DFT results

Crystal; Symmetry; System; Method; Remark; Theoretical smallest direct gap [eV]; observed
BiSbSe2Te; -; sheet; DFT-HSE06; -; 1.578; -
erniggliite (As2S6SnTl2); -; +2.4% equibiaxial strain in (0001), other strain components zero; HSE06@PBE; -; 1.463; unstrained As2S6SnTl2 (P-3): band gap 1.68 eV (powder, diffuse reflectance)
trigonal Ga4Se3Te; P3m1; -; DFT-r2SCAN; -; 0.888; -
Mg3SSeTe; P3m1; -; GW (G0W0 from PBE); -; 2.780; -
rhombohedral tungsten oxide WO2; R3m; -; DFT (LDA); -; 1.390; -
rhombohedral GeSi4; R3m; -; GFN1-xTB (tight binding); -; 1.011; -
Pb3Sn2Se5; C2/m; -; DFT-r2SCAN; doubtful: the gap is so narrow that the bands may be crossed or inverted; 0.130; -
tetragonal O2PbSTi; P4/mmm; -; DFT-HSE06; -; 0.853; -
monoclinic CdS3SeZn3; Pm; +1% (001) biaxial strain; WC; -; 1.442; -
cubic BaO3Ti; -; -; PW91; -; 1.815; band gap 3.41 eV (thermal gap from high-temperature equilibrium conductivity (above 600 C), conductivity minimum vs PO2)
LaNbO4; P-4m2; on the lattice of YNbO4; PW91; -; 1.411; unstrained LaNbO4 (monoclinic fergusonite, C2/c): band gap 4.35 eV (powder, UV-vis diffuse reflectance)
tetragonal BrFNa; I4/mmm; -; B3LYP; -; 2.781; -
hexagonal H3O9P3Sc2; P63/m; +3.6% (0001) biaxial strain; HSE03; -; 6.275; -
trigonal Cd7HgS6Te2; P3m1; -; DFT-HSE06; -; 0.403; -
cubic tin silicide SnSi7; P-43m; +0.5% (001) biaxial strain; DFT-HSE06; -; 0.741; -
trigonal Te; -; -; DFT-PBE; -; 0.191; band gap 0.33 eV (0 K)